Computed values

When Ga2PAs [P3m1] is calculated with DFT-LDA, the theoretical E_gap is 0.8 eV. As measured, Ga2PAs (alloy, F-43m) has a band gap of 2.0 eV (300 K).
When Ga3AlN2SbP [Cm] is calculated with revTPSS, the theoretical E_gap is 0.0 eV.